Calculated properties

Crystal  Space group  System  experimental value  Method  Remark  Result
Cd<sub>7</sub>S<sub>6</sub>Se  R3m  -  -  DFT (PBEsol)  doubtful  average electronic part of the relative permittivity 6.699; average lattice thermal conductivity at 300 K 7.908 W/mK; κ<sub>ph</sub>(300 K) perpendicular to the c axis 8.109 W/mK; κ<sub>ph</sub> ∥ c at 300 K 7.507 W/mK; average lattice thermal conductivity of the isotopically pure crystal at 300 K 8.174 W/mK; zero-frequency electronic refractive index (directional average) 2.588
Ti<sub>3</sub>TaAl<sub>4</sub>  C2  -  -  DFT (PBEsol)  -  G<sub>VRH</sub> 72.60 GPa; isotropic Young's modulus in the Voigt–Reuss–Hill (VRH) scheme 183.3 GPa; Voigt-Reuss-Hill Poisson ratio ν<sub>VRH</sub> 0.263; v<sub>L</sub> (polycrystal) 6.347 km s⁻¹; aggregate shear-wave velocity V<sub>S</sub> 3.602 km s⁻¹; Debye temperature Θ<sub>D</sub> from the average sound velocity 472.7 K
chalcostibite CuSbS<sub>2</sub>  Pnma  +0.5% [001] uniaxial strain  unstrained CuSbS2 (orthorhombic chalcostibite, Pnma): smallest direct gap 1.41 eV (powder, UV-VIS-NIR diffuse reflectance)  HSE06 hybrid DFT  -  calculated minimum direct energy gap 1.611 eV
CuPN2  I-42d  +2.4% uniaxial strain along [001]  -  DFT (PBEsol)  doubtful: two programs disagree under PBEsol  average lattice thermal conductivity at 300 K 15.43 W/mK; κ<sub>ph</sub>(300 K) perpendicular to the c axis 14.24 W/mK; average lattice thermal conductivity of the isotopically pure crystal at 300 K 15.51 W/mK
NbPt<sub>2</sub>  Immm  ε<sub>biax</sub> = +1.6% in the (001) plane, all other strains zero  -  r2SCAN meta-GGA  without LO-TO splitting  top zone-centre optical mode 174 1/cm
AuN2Te  P-1  -  -  BEEF-vdW  -  hole effective mass m<sub>h</sub>* harmonically averaged over directions 2.246 m0
La4IrIn3  Pmm2  -  -  DFT (PBEsol)  -  lowest ω<sub>opt</sub>(Γ) (< 0 if imaginary) -34.35 1/cm
wurtzite MgTe  -  -3% [11-20] uniaxial strain  -  PET-MAD-S 1.6 (machine-learned potential)  without LO-TO splitting  top zone-centre optical mode 283 1/cm
GaAl<sub>2</sub>As<sub>3</sub>  Cmc2<sub>1</sub>  -  -  DFT (PBEsol)  -  v<sub>L</sub> (polycrystal) 5.407 km s⁻¹; aggregate shear-wave velocity V<sub>S</sub> 3.053 km s⁻¹; Debye temperature Θ<sub>D</sub> from the average sound velocity 356.7 K
Ga<sub>4</sub>Te<sub>3</sub>SSe<sub>2</sub>  Cm  -  -  WC  doubtful: the cell and its end members may not have kept one structure  enthalpy of mixing ΔH<sub>mix</sub> from the I41md end members Ga<sub>2</sub>S<sub>2</sub>Se and Ga<sub>2</sub>Te<sub>2</sub>Se 4.012 meV per atom
SrPbS2O8  P-3m1  -  -  MACE-MPA-0 (machine-learned potential)  without LO-TO splitting  top zone-centre optical mode 1119 1/cm
ZrTiSe2Te2  P3m1  -  -  r2SCAN+rVV10  -  density of states N(E) averaged over approximately E<sub>F</sub> ± 0.2 eV 0.278 states/eV per atom